First-principles data

When tetragonal Hf4ZrPd (space group P4/mmm) is calculated with r²SCAN, the bare plasma frequency ω_pl is 3.41 eV, the rms band velocity at the Fermi level is 3.19 ×10⁵ m/s, the product of resistivity and mean free path is 14.9 ×10⁻¹⁶ Ω m², the minimum plasma frequency is 2.38 eV, the maximum Drude plasma frequency is 3.83 eV and the ρ × λ (best axis) is 12.1 ×10⁻¹⁶ Ω m².
We ran r²SCAN on SrBiO3 (space group R-3) and found that its bare plasma frequency ω_pl is 0.51 eV, its rms band velocity at the Fermi level is 1.94 ×10⁵ m/s, its product of resistivity and mean free path is 371 ×10⁻¹⁶ Ω m², its minimum plasma frequency is 0.07 eV, its maximum Drude plasma frequency is 0.62 eV and its ρ × λ (best axis) is 249 ×10⁻¹⁶ Ω m².
We ran r²SCAN on tetragonal Rh4AuAl5 (space group P4/mmm) and found that its bare plasma frequency ω_pl is 4.95 eV, its rms band velocity at the Fermi level is 7.49 ×10⁵ m/s, its product of resistivity and mean free path is 16.2 ×10⁻¹⁶ Ω m², its minimum plasma frequency is 4.90 eV, its maximum Drude plasma frequency is 5.06 eV and its ρ × λ (best axis) is 15.7 ×10⁻¹⁶ Ω m².
When tetragonal ZrRhAuZn (space group I-4m2) is calculated with r²SCAN, the bare plasma frequency ω_pl is 1.90 eV, the rms band velocity at the Fermi level is 3.69 ×10⁵ m/s, the product of resistivity and mean free path is 61.8 ×10⁻¹⁶ Ω m², the minimum plasma frequency is 1.73 eV, the maximum Drude plasma frequency is 1.98 eV and the ρ × λ (best axis) is 60.3 ×10⁻¹⁶ Ω m².
When cubic Au3HfTe4 (space group P-43m) is calculated with r2SCAN+rVV10, the bare plasma frequency ω_pl is 2.83 eV, the rms band velocity at the Fermi level is 4.52 ×10⁵ m/s and the product of resistivity and mean free path is 28.8 ×10⁻¹⁶ Ω m².
We ran r²SCAN on monoclinic Zr3Ni7P4 (space group C2/m) and found that its bare plasma frequency ω_pl is 2.09 eV, its rms band velocity at the Fermi level is 2.15 ×10⁵ m/s, its product of resistivity and mean free path is 26.6 ×10⁻¹⁶ Ω m², its minimum plasma frequency is 1.64 eV, its maximum Drude plasma frequency is 2.33 eV and its ρ × λ (best axis) is 21.7 ×10⁻¹⁶ Ω m².
When tetragonal W2Cr (space group I4/mmm) is calculated with r²SCAN, the bare plasma frequency ω_pl is 6.52 eV, the rms band velocity at the Fermi level is 7.15 ×10⁵ m/s, the product of resistivity and mean free path is 8.73 ×10⁻¹⁶ Ω m², the minimum plasma frequency is 6.43 eV, the maximum Drude plasma frequency is 6.70 eV and the ρ × λ (best axis) is 7.90 ×10⁻¹⁶ Ω m².
When tetragonal HfSiTe (hafnium silicon telluride) (space group P4/nmm) is calculated with r2SCAN+rVV10, the bare plasma frequency ω_pl is 3.68 eV, the rms band velocity at the Fermi level is 7.57 ×10⁵ m/s, the product of resistivity and mean free path is 28.9 ×10⁻¹⁶ Ω m², the minimum plasma frequency is 1.27 eV, the maximum Drude plasma frequency is 4.41 eV and the ρ × λ (best axis) is 20.6 ×10⁻¹⁶ Ω m².
When monoclinic Au4GaSn2Sb (space group P2/m) is calculated with r²SCAN, the bare plasma frequency ω_pl is 8.48 eV, the rms band velocity at the Fermi level is 11.8 ×10⁵ m/s, the product of resistivity and mean free path is 8.57 ×10⁻¹⁶ Ω m², the minimum plasma frequency is 7.99 eV, the maximum Drude plasma frequency is 8.80 eV and the ρ × λ (best axis) is 7.82 ×10⁻¹⁶ Ω m².
In the lab, Nb (Im-3m) shows a plasma energy of 7.91 eV (from infrared Drude fit, optical) and a product of resistivity and mean free path of 3.72 10⁻¹⁶ Ω m² (the material constant of Mayadas et al.). We ran r²SCAN on hexagonal Nb (niobium metal) (space group P63/mmc) and found that its bare plasma frequency ω_pl is 3.02 eV, its rms band velocity at the Fermi level is 2.96 ×10⁵ m/s, its product of resistivity and mean free path is 18.6 ×10⁻¹⁶ Ω m², its minimum plasma frequency is 2.73 eV, its maximum Drude plasma frequency is 3.15 eV and its ρ × λ (best axis) is 17.4 ×10⁻¹⁶ Ω m².
We ran r²SCAN on MgTi2Ni2 (space group P4/mbm) and found that its bare plasma frequency ω_pl is 3.00 eV, its rms band velocity at the Fermi level is 2.88 ×10⁵ m/s, its product of resistivity and mean free path is 17.0 ×10⁻¹⁶ Ω m², its minimum plasma frequency is 2.43 eV, its maximum Drude plasma frequency is 3.90 eV and its ρ × λ (best axis) is 10.5 ×10⁻¹⁶ Ω m².
We ran r2SCAN+rVV10 on monoclinic RaAs3 (space group C2/m) and found that its bare plasma frequency ω_pl is 0.55 eV, its rms band velocity at the Fermi level is 2.96 ×10⁵ m/s, its product of resistivity and mean free path is 514 ×10⁻¹⁶ Ω m², its minimum plasma frequency is 0.31 eV, its maximum Drude plasma frequency is 0.77 eV and its ρ × λ (best axis) is 284 ×10⁻¹⁶ Ω m².
We ran r2SCAN+U on trigonal Rb3Cu2NiCl9 (space group P-3m1) and found that its bare plasma frequency ω_pl is 1.37 eV, its rms band velocity at the Fermi level is 3.11 ×10⁵ m/s, its product of resistivity and mean free path is 84.7 ×10⁻¹⁶ Ω m², its minimum plasma frequency is 1.31 eV, its maximum Drude plasma frequency is 1.40 eV and its ρ × λ (best axis) is 83.4 ×10⁻¹⁶ Ω m².
We ran r2SCAN+rVV10 on monoclinic RhIrBi6 (space group C2/m) and found that its bare plasma frequency ω_pl is 1.01 eV, its rms band velocity at the Fermi level is 4.42 ×10⁵ m/s, its product of resistivity and mean free path is 237 ×10⁻¹⁶ Ω m², its minimum plasma frequency is 0.99 eV, its maximum Drude plasma frequency is 1.05 eV and its ρ × λ (best axis) is 230 ×10⁻¹⁶ Ω m².
When tetragonal La2YAl (space group P4mm) is calculated with r²SCAN, the bare plasma frequency ω_pl is 2.95 eV, the rms band velocity at the Fermi level is 3.85 ×10⁵ m/s, the product of resistivity and mean free path is 24.7 ×10⁻¹⁶ Ω m², the minimum plasma frequency is 1.35 eV, the maximum Drude plasma frequency is 3.49 eV and the ρ × λ (best axis) is 18.3 ×10⁻¹⁶ Ω m².
When orthorhombic Nb3GeC (space group Cmcm) is calculated with r²SCAN, the bare plasma frequency ω_pl is 3.49 eV, the rms band velocity at the Fermi level is 3.87 ×10⁵ m/s, the product of resistivity and mean free path is 17.7 ×10⁻¹⁶ Ω m², the minimum plasma frequency is 2.78 eV, the maximum Drude plasma frequency is 4.56 eV and the ρ × λ (best axis) is 11.6 ×10⁻¹⁶ Ω m².
When orthorhombic GdYB8 (space group Cmmm) is calculated with r²SCAN, the bare plasma frequency ω_pl is 3.00 eV, the rms band velocity at the Fermi level is 5.96 ×10⁵ m/s, the product of resistivity and mean free path is 34.6 ×10⁻¹⁶ Ω m², the minimum plasma frequency is 2.52 eV, the maximum Drude plasma frequency is 3.79 eV and the ρ × λ (best axis) is 22.2 ×10⁻¹⁶ Ω m².
We ran r²SCAN on orthorhombic Y3Al3Ge2 (space group Cmcm) and found that its bare plasma frequency ω_pl is 2.90 eV, its rms band velocity at the Fermi level is 4.25 ×10⁵ m/s, its product of resistivity and mean free path is 26.2 ×10⁻¹⁶ Ω m², its minimum plasma frequency is 2.80 eV, its maximum Drude plasma frequency is 3.06 eV and its ρ × λ (best axis) is 24.1 ×10⁻¹⁶ Ω m².
We ran r²SCAN on tetragonal Sc5Ru4Pb (space group P4/mmm) and found that its bare plasma frequency ω_pl is 4.80 eV, its rms band velocity at the Fermi level is 6.14 ×10⁵ m/s, its product of resistivity and mean free path is 14.1 ×10⁻¹⁶ Ω m², its minimum plasma frequency is 2.46 eV, its maximum Drude plasma frequency is 5.61 eV and its ρ × λ (best axis) is 10.6 ×10⁻¹⁶ Ω m².
We ran r²SCAN on tetragonal TiTaMnFe (space group P4mm) and found that its bare plasma frequency ω_pl is 3.21 eV, its rms band velocity at the Fermi level is 4.40 ×10⁵ m/s, its product of resistivity and mean free path is 23.0 ×10⁻¹⁶ Ω m², its minimum plasma frequency is 2.66 eV, its maximum Drude plasma frequency is 3.45 eV and its ρ × λ (best axis) is 19.7 ×10⁻¹⁶ Ω m².
We ran r²SCAN on orthorhombic ScHfIr (space group Pnma) and found that its bare plasma frequency ω_pl is 2.79 eV, its rms band velocity at the Fermi level is 2.57 ×10⁵ m/s, its product of resistivity and mean free path is 17.3 ×10⁻¹⁶ Ω m², its minimum plasma frequency is 2.15 eV, its maximum Drude plasma frequency is 3.50 eV and its ρ × λ (best axis) is 11.5 ×10⁻¹⁶ Ω m².
We ran r²SCAN on Ni3Co3Se8 (space group R-3m) and found that its bare plasma frequency ω_pl is 2.87 eV, its rms band velocity at the Fermi level is 3.34 ×10⁵ m/s, its product of resistivity and mean free path is 21.7 ×10⁻¹⁶ Ω m², its minimum plasma frequency is 2.81 eV, its maximum Drude plasma frequency is 2.98 eV and its ρ × λ (best axis) is 21.6 ×10⁻¹⁶ Ω m².
When tetragonal HfCuBi (space group I4/mmm) is calculated with r2SCAN+rVV10, the bare plasma frequency ω_pl is 3.52 eV, the rms band velocity at the Fermi level is 4.89 ×10⁵ m/s, the product of resistivity and mean free path is 21.8 ×10⁻¹⁶ Ω m², the minimum plasma frequency is 1.17 eV, the maximum Drude plasma frequency is 4.23 eV and the ρ × λ (best axis) is 15.0 ×10⁻¹⁶ Ω m².
When orthorhombic YRh2Sn4 (space group Pnma) is calculated with r²SCAN, the bare plasma frequency ω_pl is 2.93 eV, the rms band velocity at the Fermi level is 4.99 ×10⁵ m/s, the product of resistivity and mean free path is 31.2 ×10⁻¹⁶ Ω m², the minimum plasma frequency is 1.24 eV, the maximum Drude plasma frequency is 4.22 eV and the ρ × λ (best axis) is 16.2 ×10⁻¹⁶ Ω m².
When tetragonal Hf2Ti4In2N (space group I4/mmm) is calculated with r²SCAN, the bare plasma frequency ω_pl is 1.77 eV, the rms band velocity at the Fermi level is 1.61 ×10⁵ m/s, the product of resistivity and mean free path is 27.6 ×10⁻¹⁶ Ω m², the minimum plasma frequency is 1.69 eV, the maximum Drude plasma frequency is 1.92 eV and the ρ × λ (best axis) is 22.5 ×10⁻¹⁶ Ω m².
When PaRuIn (space group C2/m) is calculated with r²SCAN, the bare plasma frequency ω_pl is 2.58 eV, the rms band velocity at the Fermi level is 3.08 ×10⁵ m/s, the product of resistivity and mean free path is 23.7 ×10⁻¹⁶ Ω m², the minimum plasma frequency is 1.79 eV, the maximum Drude plasma frequency is 2.95 eV and the ρ × λ (best axis) is 17.8 ×10⁻¹⁶ Ω m².
When Rb3Np2ZrS6 (space group C2/m) is calculated with r2SCAN+rVV10, the bare plasma frequency ω_pl is 1.19 eV, the rms band velocity at the Fermi level is 2.08 ×10⁵ m/s, the product of resistivity and mean free path is 81.1 ×10⁻¹⁶ Ω m², the minimum plasma frequency is 0.19 eV, the maximum Drude plasma frequency is 1.70 eV and the ρ × λ (best axis) is 43.3 ×10⁻¹⁶ Ω m².
When tetragonal Hf2FeNi (space group P4/mmm) is calculated with r²SCAN, the bare plasma frequency ω_pl is 4.97 eV, the rms band velocity at the Fermi level is 4.70 ×10⁵ m/s, the product of resistivity and mean free path is 9.88 ×10⁻¹⁶ Ω m², the minimum plasma frequency is 4.76 eV, the maximum Drude plasma frequency is 5.07 eV and the ρ × λ (best axis) is 9.44 ×10⁻¹⁶ Ω m².
We ran r²SCAN on cubic Pd12AuB4 (space group Im-3) and found that its bare plasma frequency ω_pl is 3.70 eV, its rms band velocity at the Fermi level is 4.39 ×10⁵ m/s and its product of resistivity and mean free path is 17.1 ×10⁻¹⁶ Ω m².
When tetragonal Y2FeGa (space group P4/mmm) is calculated with r²SCAN, the bare plasma frequency ω_pl is 3.42 eV, the rms band velocity at the Fermi level is 3.38 ×10⁵ m/s, the product of resistivity and mean free path is 17.4 ×10⁻¹⁶ Ω m², the minimum plasma frequency is 1.83 eV, the maximum Drude plasma frequency is 3.98 eV and the ρ × λ (best axis) is 13.1 ×10⁻¹⁶ Ω m².
We ran r2SCAN+rVV10 on monoclinic Nb2PdSe6 (space group C2/m) and found that its bare plasma frequency ω_pl is 1.83 eV, its rms band velocity at the Fermi level is 4.05 ×10⁵ m/s, its product of resistivity and mean free path is 64.1 ×10⁻¹⁶ Ω m², its minimum plasma frequency is 0.44 eV, its maximum Drude plasma frequency is 2.92 eV and its ρ × λ (best axis) is 26.7 ×10⁻¹⁶ Ω m².
We ran r²SCAN on orthorhombic Ag2MgTeS4 (space group Imma) and found that its bare plasma frequency ω_pl is 1.25 eV, its rms band velocity at the Fermi level is 4.71 ×10⁵ m/s, its product of resistivity and mean free path is 158 ×10⁻¹⁶ Ω m², its minimum plasma frequency is 0.97 eV, its maximum Drude plasma frequency is 1.48 eV and its ρ × λ (best axis) is 114 ×10⁻¹⁶ Ω m².